Computed values

Within GGA-PBE, Te(Br) in a sheet of Sc2F3Br3 (1 in 12) (remark: doubtful) is found to have an ionization potential of 5.4 eV.

the ordered ZnS0.8Te0.2(100) surface [I-4m2, No. 119] (5.9 Å film) was studied in LDA, where its ionization potential equals 5.2 eV.

Within HSE06@PBE, the TaNbO5(010) surface [P2_1/m, No. 11] (3.8 Å film) is found to have an ionization potential of 7.9 eV.

The (110) surface of SnTiO4 [I41md] (9.5 Å film) was studied in HSE06, where its ionization potential equals 8.9 eV.

The (11-20) surface of 2H-CuScO2 [P63/mmc] (6.4 Å film) was studied in GGA-PBE, where its ionization potential equals 4.2 eV.

the 2H-Ge(0001) surface (6.7 Å film, hydrogen-capped) was studied in GGA-PBEsol, where its ionization potential equals 4.5 eV.

An atomically thin sheet of La2GeBr2 [R-3m, No. 166] (2 layers) was studied in rev-vdW-DF2, where its ionization potential equals 4.9 eV.

The (001) facet of low cristobalite (SiO2) (5.3 Å film) was studied in WC, where its ionization potential equals 7.7 eV. When SiO2 (amorphous) is measured, the ionisation energy is 9.4 eV.

the Al2B3P5(010) surface [Cm, No. 8] (5.1 Å film) was studied in LDA, where its ionization potential equals 5.2 eV.

An atomically thin sheet of CdTeMoO6 [P-42_1m, No. 113] (2 layers) was studied in GGA-PBEsol, where its ionization potential equals 7.9 eV.

An atomically thin sheet of ordered InTe0.5Se0.5 [R3m, No. 160] (1 layer) was studied in PBE+D3(BJ) (remark: doubtful), where its ionization potential equals 5.3 eV.

Within LDA, a sheet of ZrPtS2Se2 [Pm] (2 layers) (remark: doubtful) is found to have an ionization potential of 5.5 eV.

Within GGA-PBE, the ordered Ge0.4Si0.6(100) surface [C2/m, No. 12] (5.7 Å film, hydrogen-capped) is found to have an ionization potential of 4.9 eV.

Within r2SCAN+D3(BJ), the (001) surface of Ga2Al2GeO8 [C2/m] (22.9 Å film) is found to have an ionization potential of 7.0 eV.

Within GGA-PBEsol, the (001) surface of ZnBi [Pbca] (8.3 Å film) is found to have an ionization potential of 4.1 eV.

the Na5LiC6(010) surface [Imm2, No. 44] (12.1 Å film) was studied in WC, where its ionization potential equals 4.5 eV.

Within LDA, an atomically thin sheet of Sc2Ge2S5 [P-3m1, No. 164] (1 layer) is found to have an ionization potential of 6.0 eV.

Within HSE06@PBE, a sheet of WSSe [P-3m1] (1 layer) (remark: doubtful) is found to have an ionization potential of 5.9 eV.

Within r2SCAN+D4, an atomically thin sheet of γ-GaSe [R3m, No. 160] (2 layers) is found to have an ionization potential of 5.7 eV. In the lab, GaSe (P-6m2) shows an ionisation energy of 5.4 eV (ultraviolet photoemission in ultrahigh vacuum).

An atomically thin sheet of NiPO3 [C2/m, No. 12] (2 layers) was studied in LDA (remark: not the ground state), where its ionization potential equals 7.3 eV.

Within PW91, a (010) film of InGaAlAs3 (about 10 Å thick ({100} on the underlying tetragonal axes), with Sb for the outermost As) is found to have an ionization potential of 4.4 eV.

A sheet of Al2TeS was studied in GGA-PBEsol (remark: doubtful), where its ionization potential equals 4.8 eV.

The (110) surface of CdO [F-43m] (7.2 Å film) was studied in LDA, where its ionization potential equals 6.2 eV.

Within GGA-PBEsol, an atomically thin sheet of ordered GaTe0.5Se0.5 (remark: doubtful) is found to have an ionization potential of 5.1 eV.